With HISS, we obtain for a neutral iron self-interstitial in RaFeTeO6 in P312 (supercell of 27 atoms) (remark: doubtful: the run may have ended in a false, metastable or unconverged electronic or spin state) a computed widest gap near the Fermi level of 2.437 eV, a computed gap between filled and empty levels of 0.000 eV, a net spin moment of the cell of 12 μB and a largest spin moment on one atom of 3.585 μB. Calculations on BaCaO2 in Pnma with PBE0 yield a computed widest gap near the Fermi level of 5.005 eV and a computed gap between filled and empty levels of 5.005 eV. Calculations on K3LaBr6 in R-3 with DFT-PBEsol yield a computed widest gap near the Fermi level of 4.230 eV and a computed gap between filled and empty levels of 4.230 eV. Experimentally, undoped BaIn2O4 (monoclinic, P21/c) has a band gap of 2.8 eV (powder, diffuse reflectance). With DFT-r2SCAN, we obtain for the neutral barium vacancy in BaIn2O4 in Fd-3m (supercell of 28 atoms) a computed widest gap near the Fermi level of 1.312 eV and a computed gap between filled and empty levels of 0.394 eV. Calculations on CsInVCl6 in P312 with DFT-HSE06 (remark: not the ground state) yield a computed widest gap near the Fermi level of 2.688 eV, a computed gap between filled and empty levels of 2.688 eV and a largest spin moment on one atom of 2.615 μB. Calculations on a lithium dopant on a sodium site (8-fold site) in Na2PtSe2 in Cmc2_1 (substitution level 1/12) with DFT-r2SCAN yield a computed widest gap near the Fermi level of 1.118 eV and a computed gap between filled and empty levels of 1.118 eV. Experimentally, CdZn3O4 (alloy, P63mc) has a band gap of 2.46 eV (film, near-band-edge luminescence). With PBE0, we obtain for CdZn3O4 in R-3m a computed widest gap near the Fermi level of 2.646 eV and a computed gap between filled and empty levels of 2.646 eV. Calculations on Cd2Hg2SeTe3 in P-4m2 with DFT-HSE06 yield a computed widest gap near the Fermi level of 0.501 eV and a computed gap between filled and empty levels of 0.501 eV. With r2SCAN+D3(BJ)-ATM, we obtain for FrK3Cl4 in Cmmm a computed widest gap near the Fermi level of 5.330 eV and a computed gap between filled and empty levels of 5.330 eV. Measurements on undoped BiTaO4 (P-1) find a band gap of 2.77 eV (powder, UV-visible diffuse reflectance). Calculations on Ga substituting for Ta (site 1 of 2) in BiTaO4 in P-1 (1 in 4) with SG4 yield a computed widest gap near the Fermi level of 2.338 eV and a computed gap between filled and empty levels of 0.377 eV. Calculations on a neutral N vacancy (next to 2 Al and 2 B) in AlBN2 in P-4m2 (32-atom cell) with r2SCAN0 (remark: doubtful) yield a computed widest gap near the Fermi level of 2.570 eV, a net spin moment of the cell of 0.000 μB and a largest spin moment on one atom of 0.000 μB. Calculations on AgHg2BS4 in Pmn2_1 with B3PW91 yield a computed widest gap near the Fermi level of 1.966 eV and a computed gap between filled and empty levels of 1.966 eV. Calculations on a selenium dopant on an oxygen site in CaAu2O4 in I4_1/a (substitution level 1/16) with DFT-r2SCAN yield a computed widest gap near the Fermi level of 1.644 eV and a computed gap between filled and empty levels of 1.644 eV. Experiment gives undoped MgTe (phase not stated) a band gap of 3.49 eV. With DFT-HSE06, we obtain for a neutral Te vacancy in MgTe in P42/mnm (32-atom cell) a computed widest gap near the Fermi level of 2.205 eV and a computed gap between filled and empty levels of 2.205 eV. In the lab, YCuO2 (phase not stated) shows an optical gap of 3.5 eV. With DFT (LDA), we obtain for 2H-YCuO2 in P63/mmc a computed widest gap near the Fermi level of 2.694 eV and a computed gap between filled and empty levels of 2.694 eV. As measured, undoped Zn2SiO4 (willemite, R-3) has a band gap of 5.4 eV. Calculations on a sulfur dopant on an oxygen site (site 1 of 4) in zinc orthosilicate-V (substitution level 1/16) with r2SCAN50 yield a computed widest gap near the Fermi level of 6.727 eV and a computed gap between filled and empty levels of 6.727 eV.